DFT (PBE) gives the (11-20) surface of PbSnTe2 (R-3m) (4.5 Å film) a calculated electronic band gap of 0.99 eV.

PBE+D3(BJ) predicts that a 2D slab of SnO (Pmn21) (3-layer slab) has a cleavage energy Ecl of 0.41 J m-2.

RPBE gives the (010) surface of orthorhombic NiGe (Pnma) (3.5 Å film) a density of states within about 0.2 eV of the Fermi energy of 0.703 states/eV per atom.

MACE-MPA-0 (machine-learned potential) predicts that substitutional Au on the Ir site (AuIr) in C15 SrIr2 (site fraction 1/16) has a ΔE_sub of -0.60 eV.

rev-vdW-DF2 predicts that α-PtO2 (P-3m1) has a calculated minimum direct band gap of 1.855 eV.

r2SCAN meta-GGA gives a 2D slab of TaAsBr (remark: doubtful) a vacuum work function of 4.05 eV.

PET-MAD-S 1.6+D3(BJ) (machine-learned potential) predicts that BiSbI6 (P312) has a bulk modulus of 11 GPa.

r2SCAN meta-GGA predicts that the TaVC2(110) surface (P4/mmm) (4.3 Å thin film) has a vacuum work function of 3.49 eV.

MS2 gives V2SnGeH2 (Pmm2) a density of states within about 0.4 eV of the Fermi energy of 0.514 states/eV per atom.

HSE06@PBE gives the B1 RbCl(001) surface (9.8 Å thin film) an ionisation energy of 7.06 eV.

DFT-LDA gives Ge2InSbTe5 (P3m1) a density of states within about 0.4 eV of the Fermi energy of 0.328 states/eV per atom.

MACE-MPA-0+D3(BJ) (machine-learned potential) predicts that ZnZrO3 (C2/m) has a ΔEf of -2.69 eV/atom.

PET-MAD-S 1.6 (machine-learned potential) gives a neutral vacant Ga site (VGa) in In2GaAlSb4 (R3m) (supercell size: 32 atoms, reference: pure elements) a formation energy E_f of 2.39 eV.

HSE06@PBE predicts that a sheet of 2H-WS2 (P63/mmc) (3 layers) has a calculated electronic band gap of 1.75 eV. When WS2 (monolayer, P63/mmc) is measured, the optical gap is 1.96 eV (monolayer, 300 K, photoluminescence).

HSE06 hybrid DFT predicts that the Al2NP(11-20) surface (P3m1) (5.2 Å thin film) has a calculated electronic band gap of 2.30 eV.

DFT (PBE) gives the TiPdAlAs(100) surface (Pmn21) (3.6 Å thin film) a calculated electronic band gap of 0.00 eV.

DFT (PBEsol) gives the TaNbN2(10-10) surface (P-3m1) (7.5 Å thin film) a density of states within about 0.2 eV of the Fermi energy of 0.455 states/eV per atom.

PBE0 predicts that a neutral Nb vacancy (site 4 of 4) in TaNb2P3 (Cm) (36-atom cell) (remark: doubtful) has a net magnetic moment of the simulation cell (spin only) of 0.500 μB and a largest single-site spin moment (m_max) of 0.108 μB.

r2SCAN meta-GGA predicts that a neutral S vacancy (next to 2 Hf and 1 Sn) in a sheet of Hf3SnSe2S6 (36-atom cell) (remark: doubtful) has an ionisation energy of 6.06 eV.

PBE0 predicts that MgPb2Br6 (P-31m) has a calculated electronic band gap of 3.80 eV.

DFT (PBEsol) predicts that alpha′-Ag3In has an average volume per atom of 17.7 Å³/atom. In the lab, it shows a volume of 17.79 Å³/atom (diffraction).

DFT (PBEsol) predicts that the (11-20) surface of SnSi2Ge3 (P3m1) (6.1 Å film, hydrogen-capped) has a CBM depth below vacuum of 3.28 eV.

r2SCAN meta-GGA gives the InCl(001) surface (Cmcm) (15.8 Å thin film) an ionisation energy of 5.07 eV.

DFT (PBE) gives the rock-salt ScN(110) surface (11.2 Å thin film) a vacuum work function of 3.18 eV.

PET-MAD-S 1.6 (machine-learned potential) predicts that TlGaTe2 (I4/mcm) has an isotropic shear modulus μ (Hill approximation) of 12.38 GPa, a Hill-averaged Young's modulus of 31.61 GPa, a single-crystal elastic constant C11 of 35.75 GPa, a single-crystal elastic constant C12 of 15.86 GPa, a single-crystal elastic constant C13 of 13.15 GPa and a single-crystal elastic constant C33 of 60.38 GPa.

DFT (PBEsol) gives the (100) surface of W2MoSi6 (C2/m) (5.9 Å film) a density of states within about 0.2 eV of the Fermi energy of 0.471 states/eV per atom.

PBE+D3(BJ) predicts that a 2D slab of BiVC2 (P63mc) (1 monolayer) has a mean nearest-neighbor separation of 2.027 Å, a height difference Δz between the highest and lowest atoms of 3.448 Å and a unit-cell parameter a of 3.348 Å.

PBE+D3(BJ) predicts that a sheet of Bi2Sb2SeTe5 (Cm) (1 layer) has a calculated minimum direct band gap of 1.076 eV.

SevenNet-0 (machine-learned potential) gives ScZnAlO4 (R3m) an isotropic shear modulus μ (Hill approximation) of 63.33 GPa, a Hill-averaged Young's modulus of 168.6 GPa, a single-crystal elastic constant C11 of 250.7 GPa, a single-crystal elastic constant C12 of 126.3 GPa, a single-crystal elastic constant C13 of 117.6 GPa and a single-crystal elastic constant C33 of 272.9 GPa.

DFT (PBE) predicts that a 2D slab of GaSe has a CBM depth below vacuum of 4.03 eV.

HSE06 hybrid DFT gives substitutional Sb on the P site (SbP) in GaP (site fraction 1/27) a calculated largest energy gap near the Fermi level of 2.268 eV and a calculated energy gap between occupied and unoccupied states of 2.268 eV. As measured, undoped GaP (zincblende, F-43m) has a band gap of 2.2 eV (300 K).

PET-OMat-S (machine-learned potential) predicts that the Co2NiSi6(100) surface (Immm) (7.5 Å thin film) has a γ_surf of 1.54 J m-2.